[DFT-r2SCAN] hcp Ag (space group P63/mmc): a = 2.910 Å, c = 4.734 Å, volumetric mass density = 10.32 g/cm³, average nearest-neighbour interatomic distance = 2.903 Å; vs experiment: a = 2.93, c = 4.79 Å (diffraction); Ag (Fm-3m): density = 10.49 g/cm³ (at STP)
[DFT-PBEsol] Ta5Zr2C7 (space group #12), +1.6% strain applied along the [001] axis: a = 10.51 Å, b-axis length = 3.173 Å, c = 9.689 Å, volumetric mass density = 12.10 g/cm³, average nearest-neighbour interatomic distance = 2.229 Å, shortest bond length from Zr to its first coordination sphere = 2.289 Å
[DFT-r2SCAN] SnCuAg2 (space group #156), under 5 GPa pressure: a = 3.012 Å, c = 8.752 Å, volumetric mass density = 9.610 g/cm³, average nearest-neighbour interatomic distance = 2.706 Å, shortest bond length from Ag to its first coordination sphere = 2.636 Å, longest Ag–neighbour distance in the first coordination sphere = 3.012 Å
[DFT-r2SCAN] MgS2 (space group P63/mmc): a = 3.930 Å, c = 9.143 Å, volumetric mass density = 2.402 g/cm³, average nearest-neighbour interatomic distance = 2.252 Å